Computed values

PET-MAD-S 1.6 (machine-learned potential) run on WMo₂N₃ (No. 12), +2% biaxial strain in the (001) plane finished: energy relative to the unstrained cell = 12.25 meV/atom, mean in-plane stress, positive in tension = 9.517 GPa
r2SCAN+rVV10 run on In₃GaTe₂Se₂ (No. 156), -2.4% biaxial strain in the (0001) plane finished: energy relative to the unstrained cell = 9.269 meV/atom, mean in-plane stress, positive in tension = -2.069 GPa
optB88-vdW run on Sr₂RuSnO₆ (No. 87), at 2.5 GPa finished: net moment = 0.20 μB/atom
PBEsol run on Ta₂Nb₄C₃ (No. 164), +1.5% uniaxial strain along [1-100] finished: calculated band gap = 0.00 eV
PBE run on AgCuO (No. 67), +1.2% uniaxial strain along [001] (remark: without LO-TO splitting) finished: top optical phonon = 652 cm-1
HSEsol run on InGaAl₂N₄ (No. 156), -2% biaxial strain in the (0001) plane finished: calculated smallest direct gap = 2.165 eV
PBE+D4 run on ZB InP, +2% biaxial strain in the (001) plane finished: hole mass (harmonic mean over directions) = 0.090 m_e, energy relative to the unstrained cell = 5.180 meV/atom, mean in-plane stress, positive in tension = 1.598 GPa; vs lab value: unstrained InP (F-43m): hole mass = 0.64 m_e (weighted average)
rev-vdW-DF2 run on WReS4 (P-6m2) finished: net moment = 0.06 μB/atom
PBE run on ZrTiSi₂ (No. 31), -2.4% biaxial strain in the (001) plane finished: density of states within about 0.2 eV of the Fermi level = 0.315 states/eV per atom, energy relative to the unstrained cell = 19.84 meV/atom, mean in-plane stress, positive in tension = -8.223 GPa
PBEsol run on BaPbHf₂O₆ (No. 25), +0.8% uniaxial strain along [001] finished: mean electron mass = 0.97 m_e
r²SCAN run on MoPAs (Cmc21), +1.2% uniaxial strain along [100] finished: longest distance from P to its first shell of neighbours = 2.498 Å, mean transverse strain = -0.287 %
r²SCAN run on orthorhombic ZnSb (No. 61) finished: lattice constant a = 6.216 Å, lattice constant b = 7.737 Å, lattice constant c = 8.135 Å, density = 6.355 g/cm³, mean distance to the nearest neighbour = 2.660 Å, shortest distance from Zn to its first shell of neighbours = 2.658 Å; vs lab value: a = 6.218, b = 7.741, c = 8.115 Å (diffraction, on the paper's own axes), density = 6.383 g/cm³
RPBE run on LaYCr2O6 (R3), at 5 GPa finished: net moment = 0.00 μB/atom
PBEsol run on α-PbF2 (Pnma), -1% biaxial strain in the (010) plane finished: volume = 15.6 Å³/atom; vs lab value: unstrained PbF2 (Pnma): volume = 15.91 Å³/atom (diffraction)
PBE run on ilmenite-type ZnGeO3 (R-3), -1% uniaxial strain along [1-100] finished: mean electron mass = 0.22 m_e
LDA run on SnO (Pmn21) (remark: doubtful: it relaxed to a cell whose proportions differ from the given one's by over 8%) finished: volume = 16.7 Å³/atom; vs lab value: SnO (P4/nmm): volume = 17.46 Å³/atom (diffraction)
LDA run on cubic VFeSb finished: volume = 15.4 Å³/atom
PBEsol run on InGaSb₂ (No. 156), +3.6% shear strain between [1-100] and [0001] finished: mean distance to the nearest neighbour = 2.710 Å, shortest distance from Ga to its first shell of neighbours = 2.662 Å, longest distance from Ga to its first shell of neighbours = 2.710 Å
PBEsol run on Cs₂AgGaCl₆ (No. 123) finished: volume = 26.5 Å³/atom
PBEsol run on cubic perovskite CsCdBr₃ (No. 221) finished: calculated band gap = 0.68 eV; vs lab value: CsCdBr3 (P63/mmc): optical gap = 4.1 eV (experimental value quoted from earlier work)
revPBE run on MgSiNSb (No. 156), -2% uniaxial strain along [0001] finished: volume = 20.6 Å³/atom
WC run on TiIn (P4/mmm) finished: density of states within about 0.2 eV of the Fermi level = 0.820 states/eV per atom, mean Fermi velocity = 3.603 10⁵ m/s, shear modulus (Hill average) = 59.08 GPa, Young's modulus (Hill average) = 149.8 GPa, elastic constant C11 = 186.3 GPa, elastic constant C12 = 56.83 GPa
optB88-vdW run on CuAu-ordered GaAlN₂ (No. 115) (remark: doubtful: it includes the strain energy of another functional's geometry) finished: energy relative to the Cm structure = 5.83 meV/atom
r²SCAN run on SnSi2Ge3 (P3m1), -0.5% uniaxial strain along [0001] (remark: doubtful: the gap is so narrow that the bands may be crossed or inverted) finished: calculated band gap = 0.11 eV